Calculations on NbW₂TiC₄ [Cmm2, orthorhombic] with r2SCAN+SOC yield a mean atomic volume of 10.8 Å³/atom.
Calculations on Nb3Cu2 [I4/mmm] with DFT-HSE06 yield a mean atomic volume of 15.7 Å³/atom.
With DFT-r2SCAN, we obtain for Ti₂InN MAX phase (remark: without LO-TO splitting) a highest Γ-point phonon frequency of 576 cm^-1.
Calculations on Mo2C [Pnnm] with DFT-r2SCAN yield a room-temperature resistivity of 21.9 uOhm cm. Experimentally, Mo2C (hexagonal, P63/mmc) has a resistivity of 97.5 μΩ cm.
With DFT-PBEsol, we obtain for K₅H₄F [R3̄m, rhombohedral] (+3.6% [0001]/[112̄0] shear strain) a calculated direct gap Eg,dir of 3.492 eV.
With GFN1-xTB (tight binding), we obtain for elemental rhodium (Rh) [I4/mmm, tetragonal] a mean atomic volume of 14.6 Å³/atom. Experiment gives Rh (Fm-3m) a volume of 13.75 Å³/atom (diffraction).
Calculations on Ti₃Mo₂Co [P4/mmm, tetragonal] with DFT-PBEsol (remark: without LO-TO splitting) yield a highest Γ-point phonon frequency of 296 cm^-1.
Calculations on lithium iodide (LiI) [P3̄m1, trigonal] with rev-vdW-DF2 yield a lowest zone-centre optic mode frequency (negative when imaginary) of 47.77 cm^-1.